Computed values

As measured, unstrained AlSb (F-43m) has a longitudinal speed of sound of 4.91 km/s, a transverse speed of sound of 2.84 km/s and a Debye temperature of 292 K. As measured, unstrained AlSb (zincblende, F-43m) has a Poisson's ratio of 0.33.
Q: What does r2SCAN give for AlSb (constrained to the GaSb lattice)?
A: The isotropic Poisson ratio (VRH) is 0.276, the polycrystalline longitudinal sound velocity is 4.965 km s⁻¹, the polycrystalline transverse sound velocity is 2.761 km s⁻¹ and the Θ_D (elastic) is 298.4 K.

Task: estimate the vdW-DF-C09 result for cubic ZrNF (F4̄3m).
Answer: isotropic Poisson ratio (VRH) 0.350, polycrystalline longitudinal sound velocity 7.195 km s⁻¹, polycrystalline transverse sound velocity 3.459 km s⁻¹ and Θ_D (elastic) 512.4 K

Q: What does r2SCAN+D3(BJ)-ATM give for TiSiO4 (F-43m)?
A: The isotropic Poisson ratio (VRH) is 0.396, the polycrystalline longitudinal sound velocity is 9.147 km s⁻¹, the polycrystalline transverse sound velocity is 3.797 km s⁻¹ and the Θ_D (elastic) is 468.1 K.

In experiments on AlAs (F-43m), the Poisson's ratio is 0.27, the Vickers hardness is 5 GPa (zincblende), the longitudinal speed of sound is 5.7 km/s (approximate, derived from GaAs/AlAs superlattice line frequencies with elastic model, along growth axis, Raman folded acoustic phonons) and the Debye temperature is 400 K (sphalerite).
Task: estimate the LDA result for AlAs.
Answer: isotropic Poisson ratio (VRH) 0.270, empirically estimated Vickers hardness 6.217 GPa, polycrystalline longitudinal sound velocity 5.876 km s⁻¹, polycrystalline transverse sound velocity 3.300 km s⁻¹ and Θ_D (elastic) 388.0 K

Task: estimate the LDA result for cubic ScAs (Fm3̄m) (constrained to the ScSb lattice).
Answer: isotropic Poisson ratio (VRH) 0.143, polycrystalline longitudinal sound velocity 4.498 km s⁻¹, polycrystalline transverse sound velocity 2.903 km s⁻¹ and Θ_D (elastic) 329.5 K

Task: estimate the PBEsol result for cubic Cr₃PdN (Pm3̄m) (remark: doubtful).
Answer: isotropic Poisson ratio (VRH) 0.271, polycrystalline longitudinal sound velocity 7.621 km s⁻¹, polycrystalline transverse sound velocity 4.270 km s⁻¹ and Θ_D (elastic) 639.0 K

Task: estimate the PBEsol result for cubic Cs₂NaYCl₆ (Fm3̄m) (constrained to the Cs₂NaLaCl₆ lattice).
Answer: isotropic Poisson ratio (VRH) 0.242, polycrystalline longitudinal sound velocity 2.844 km s⁻¹, polycrystalline transverse sound velocity 1.659 km s⁻¹ and Θ_D (elastic) 171.8 K

Task: estimate the PBEsol result for antifluorite Mg₂C.
Answer: isotropic Poisson ratio (VRH) 0.162, polycrystalline longitudinal sound velocity 9.021 km s⁻¹, polycrystalline transverse sound velocity 5.732 km s⁻¹ and Θ_D (elastic) 792.5 K

Q: What does PBE give for Cd4SnSiO8 (F-43m)?
A: The isotropic Poisson ratio (VRH) is 0.376, the polycrystalline longitudinal sound velocity is 5.275 km s⁻¹, the polycrystalline transverse sound velocity is 2.350 km s⁻¹ and the Θ_D (elastic) is 332.4 K.

Q: What does r2SCAN give for cubic BaAl₂ (Fd3̄m)?
A: The isotropic Poisson ratio (VRH) is 0.201, the polycrystalline longitudinal sound velocity is 4.603 km s⁻¹, the polycrystalline transverse sound velocity is 2.815 km s⁻¹ and the Θ_D (elastic) is 313.6 K.

Task: estimate the PBEsol result for cubic ZrOS.
Answer: isotropic Poisson ratio (VRH) 0.332, polycrystalline longitudinal sound velocity 6.550 km s⁻¹, polycrystalline transverse sound velocity 3.288 km s⁻¹ and Θ_D (elastic) 442.6 K

Experimentally, GaN (F-43m) has a Knoop hardness of 1830 kgf/mm², or 17.95 GPa (zincblende). Experimentally, GaN (P63mc) has a Poisson's ratio of 0.18 (single crystal, 298 K), a longitudinal speed of sound of 7.8 km/s (from the single-crystal elastic constants) and a transverse speed of sound of 4.444 km/s (single crystal, average of measured single-crystal elastic constants). Experimentally, GaN (wurtzite, P63mc) has a Debye temperature of 600 K.
Task: estimate the optB88-vdW result for β-GaN.
Answer: isotropic Poisson ratio (VRH) 0.254, empirically estimated Vickers hardness 14.28 GPa, polycrystalline longitudinal sound velocity 6.998 km s⁻¹, polycrystalline transverse sound velocity 4.021 km s⁻¹ and Θ_D (elastic) 582.6 K

Task: estimate the r2SCAN result for TiPtSi (F-43m) (on the lattice of TiNiSi).
Answer: isotropic Poisson ratio (VRH) 0.378, polycrystalline longitudinal sound velocity 6.757 km s⁻¹, polycrystalline transverse sound velocity 2.992 km s⁻¹ and Θ_D (elastic) 415.4 K

Task: estimate the r2SCAN+rVV10 result for luzonite-type In₃GaAs₄ (P4̄3m).
Answer: isotropic Poisson ratio (VRH) 0.280, empirically estimated Vickers hardness 4.904 GPa, polycrystalline longitudinal sound velocity 4.374 km s⁻¹, polycrystalline transverse sound velocity 2.418 km s⁻¹ and Θ_D (elastic) 268.4 K

Task: estimate the PBEsol result for CsGeI3 (R3m) (remark: doubtful).
Answer: isotropic Poisson ratio (VRH) 0.248, polycrystalline transverse sound velocity 1.459 km s⁻¹ and Θ_D (elastic) 141.0 K

When unstrained CdTe (F-43m) is measured, the Debye temperature is 160 K (calorimetric, limit T to 0 K). When unstrained CdTe (zincblende, F-43m) is measured, the Poisson's ratio is 0.41, the longitudinal speed of sound is 3.4 km/s (300 K) and the transverse speed of sound is 1.7 km/s (300 K).
Task: estimate the PBE result for cubic CdTe (Fm3̄m) (constrained to the MnTe lattice).
Answer: isotropic Poisson ratio (VRH) 0.370, polycrystalline longitudinal sound velocity 4.244 km s⁻¹, polycrystalline transverse sound velocity 1.928 km s⁻¹ and Θ_D (elastic) 224.6 K

Task: estimate the PBE result for B2 RhAl (Pm3̄m).
Answer: isotropic Poisson ratio (VRH) 0.292, polycrystalline longitudinal sound velocity 6.334 km s⁻¹, polycrystalline transverse sound velocity 3.435 km s⁻¹ and Θ_D (elastic) 477.8 K

Task: estimate the SCAN result for CsCl-type CaPd.
Answer: isotropic Poisson ratio (VRH) 0.386, polycrystalline longitudinal sound velocity 4.079 km s⁻¹, polycrystalline transverse sound velocity 1.759 km s⁻¹ and Θ_D (elastic) 213.2 K

When LiBaF3 (Pm-3m) is measured, the Poisson's ratio is 0.244 (cubic, 293 K, Hill average of single-crystal elastic constants, ultrasonic pulse), the longitudinal speed of sound is 5.082 km/s (cubic, 293 K, Hill average of single-crystal elastic constants, ultrasonic pulse), the transverse speed of sound is 2.956 km/s (cubic, 293 K, Hill average of single-crystal elastic constants, ultrasonic pulse) and the Debye temperature is 417.9 K (single crystal, 293 K, from elastic constants, from Hill average velocities, ultrasonic pulse).
Q: What does PBE+D3 give for cubic LiBaF₃ (Pm3̄m)?
A: The isotropic Poisson ratio (VRH) is 0.247, the polycrystalline longitudinal sound velocity is 4.986 km s⁻¹, the polycrystalline transverse sound velocity is 2.891 km s⁻¹ and the Θ_D (elastic) is 406.5 K.

In experiments on BaTiO3 (P4mm), the Poisson's ratio is 0.34 (ceramic, 298 K, about 99% dense, ultrasonic), the longitudinal speed of sound is 5.47 km/s (ceramic, poled, along poling axis) and the transverse speed of sound is 3.16 km/s (ceramic, poled, 90° cut to poling axis).
Q: What does PBEsol give for cubic BaTiO3 (Pm-3m)?
A: The isotropic Poisson ratio (VRH) is 0.232, the polycrystalline longitudinal sound velocity is 7.393 km s⁻¹, the polycrystalline transverse sound velocity is 4.366 km s⁻¹ and the Θ_D (elastic) is 618.3 K.

Task: estimate the LDA result for OsO3 (Pm-3m).
Answer: isotropic Poisson ratio (VRH) 0.291, polycrystalline longitudinal sound velocity 7.550 km s⁻¹, polycrystalline transverse sound velocity 4.096 km s⁻¹ and Θ_D (elastic) 583.2 K

As measured, BP (F-43m) has a Poisson's ratio of 0.15 (polycrystal, derived from nanoindentation modulus and X-ray bulk modulus), a Vickers hardness of 38 GPa (load-invariant hardness) and a Debye temperature of 975 K (adamantine, single crystal).
Task: estimate the PBE result for zincblende BP.
Answer: isotropic Poisson ratio (VRH) 0.126, empirically estimated Vickers hardness 24.42 GPa, polycrystalline longitudinal sound velocity 11.33 km s⁻¹, polycrystalline transverse sound velocity 7.410 km s⁻¹ and Θ_D (elastic) 1062 K

Task: estimate the LDA result for cubic KCaF₃ (Pm3̄m).
Answer: isotropic Poisson ratio (VRH) 0.302, polycrystalline longitudinal sound velocity 6.022 km s⁻¹, polycrystalline transverse sound velocity 3.208 km s⁻¹ and Θ_D (elastic) 421.9 K

In experiments on LuIn3 (Pm-3m), the Debye temperature is 151 K (single crystal, Grüneisen-Bloch fit to resistivity).
Task: estimate the r2SCAN result for cubic LuIn₃ (Pm3̄m).
Answer: isotropic Poisson ratio (VRH) 0.306, polycrystalline longitudinal sound velocity 3.301 km s⁻¹, polycrystalline transverse sound velocity 1.745 km s⁻¹ and Θ_D (elastic) 202.1 K

When V (Im-3m) is measured, the Poisson's ratio is 0.37 (bcc, polycrystal, powder-sintered, textured), the longitudinal speed of sound is 6023 m/s (293 K), the transverse speed of sound is 2774 m/s, or 2.774 km/s (293 K) and the Debye temperature is 380 K (low-temperature value).
Q: What does PBE give for body-centered cubic V?
A: The isotropic Poisson ratio (VRH) is 0.394, the polycrystalline longitudinal sound velocity is 6.157 km s⁻¹, the polycrystalline transverse sound velocity is 2.579 km s⁻¹ and the Θ_D (elastic) is 363.7 K.

Experiment gives PbS (Fm-3m) a Poisson's ratio of 0.27 (polycrystal), a longitudinal speed of sound of 3460 m/s (NaCl type), a transverse speed of sound of 1910 m/s (NaCl type) and a Debye temperature of 227 K (200 K, calorimetric).
Q: What does PBEsol give for galena (PbS)?
A: The isotropic Poisson ratio (VRH) is 0.268, the polycrystalline longitudinal sound velocity is 3.685 km s⁻¹, the polycrystalline transverse sound velocity is 2.076 km s⁻¹ and the Θ_D (elastic) is 232.8 K.

Q: What does PBE+D3(BJ) give for half-Heusler LiZnAs?
A: The isotropic Poisson ratio (VRH) is 0.201, the polycrystalline longitudinal sound velocity is 5.011 km s⁻¹, the polycrystalline transverse sound velocity is 3.065 km s⁻¹ and the Θ_D (elastic) is 392.8 K.

In experiments on LiH (Fm-3m), the Poisson's ratio is 0.106 (isotropic average of measured elastic constants), the longitudinal speed of sound is 10.67 km/s (polycrystal, 298 K, 6Li isotope, ultrasound), the transverse speed of sound is 6.75 km/s (polycrystal, 298 K, 7Li isotope, ultrasound) and the Debye temperature is 953 K (0 to 300 K, calorimetric, 7LiH, average over temperature range).
Q: What does PBEsol give for LiH (Fm-3m)?
A: The isotropic Poisson ratio (VRH) is 0.069, the polycrystalline longitudinal sound velocity is 10.75 km s⁻¹, the polycrystalline transverse sound velocity is 7.314 km s⁻¹ and the Θ_D (elastic) is 1193 K.

As measured, HfC (Fm-3m) has a Poisson's ratio of 0.18 (298 K) and a Debye temperature of 553 K (from elastic constants, per gram-atom basis, average or preferred value).
Task: estimate the MS2 result for NaCl-type HfC.
Answer: isotropic Poisson ratio (VRH) 0.192, polycrystalline longitudinal sound velocity 6.368 km s⁻¹, polycrystalline transverse sound velocity 3.932 km s⁻¹ and Θ_D (elastic) 559.9 K

Task: estimate the PBE result for antiperovskite Sc₃InN.
Answer: isotropic Poisson ratio (VRH) 0.193, polycrystalline longitudinal sound velocity 6.634 km s⁻¹, polycrystalline transverse sound velocity 4.091 km s⁻¹ and Θ_D (elastic) 513.6 K

Q: What does PBEsol+D3(BJ) give for cubic Cd₃ZnTe₄ (P4̄3m)?
A: The isotropic Poisson ratio (VRH) is 0.354, the polycrystalline longitudinal sound velocity is 3.398 km s⁻¹, the polycrystalline transverse sound velocity is 1.614 km s⁻¹ and the Θ_D (elastic) is 171.4 K.

Task: estimate the r2SCAN+rVV10 result for cubic LuB₆ (Pm3̄m).
Answer: isotropic Poisson ratio (VRH) 0.340